Calculated properties

Fe2Ge3 [P-4c2, No. 116]; r2SCAN; E_f: 0.1 eV atom⁻¹
GaAl2PAs2 [P3m1, No. 156], +2.25% biaxial strain parallel to (0001), zero out-of-plane strain; PBE (remark: without LO-TO splitting); ω_max(Γ): 406 cm⁻¹
ZrTi2N3 [I4/mmm, No. 139]; PBEsol; V/N: 10 Å^3/atom
MnFe3Co4 [Cm, No. 8], biaxially strained by +1.6% in the (001) plane; PBEsol; first-shell Fe bond distance (max.): 2.477 Å; strain component in the direction normal to (001): -1.197 %
HfWMo2N4 [P2/m]; PBE; θD from the mean sound velocity: 613.0 K
InAl7P5As3 [Cm, No. 8]; PBEsol; harmonic mean of the directional hole effective masses: 0.290 m_0
AuBiNb2O6 [Pmm2], -1.5% biaxial strain in the (100) plane; PBEsol; first-shell Au bond distance (max.): 3.164 Å; strain component in the direction normal to (100): 1.076 %
Bi8Te9 [R-3m]; rev-vdW-DF2; computed band gap: 0.0 eV
Al3As3N8 [Pm, No. 6]; PBEsol; ρ: 4.187 g/cc; mean nearest-neighbour distance: 1.807 Å; unit cell dimension a: 7.545 Å; b-axis length: 3.070 Å; c: 7.985 Å; β angle of the conventional unit cell: 116.4 degrees
TaN [P63/mmc], on the lattice of TcN; r2SCAN+rVV10; DOS near EF (about ±0.2 eV): 0.210 states/eV per atom; Fermi velocity averaged over the Fermi surface: 5.570 10⁵ m/s
CrN (chromium nitride) [I4/mmm, No. 139], at a pressure of 10 GPa; PBE; V/N: 9 Å^3/atom [lab value: CrN (Fm-3m) at ambient pressure: volume = 8.92 Å³/atom (diffraction)]
CdCaF4 [Cmmm, No. 65]; HSE06@PBE; computed band gap: 6.6 eV
CuAlCl2Br2 [Cm, No. 8], -1% uniaxial deformation along [010]; PBE+D3(BJ); elastic strain energy: 0.559 meV per atom; applied uniaxial stress (σ > 0 for tension): -0.713 GPa
SnCdSeTe [P4/mmm, No. 123]; PET-OMAD-S (machine-learned potential); V/N: 27 Å^3/atom
Sr2Fe2OS2F2 [I4/mmm, No. 139], ferromagnetically ordered; PBEsol; magnetic moment: 0.9 μB/atom
Fe2Co4GePb [P4/mmm]; PET-OMat-S (machine-learned potential); elastic tensor component C44: 74.69 GPa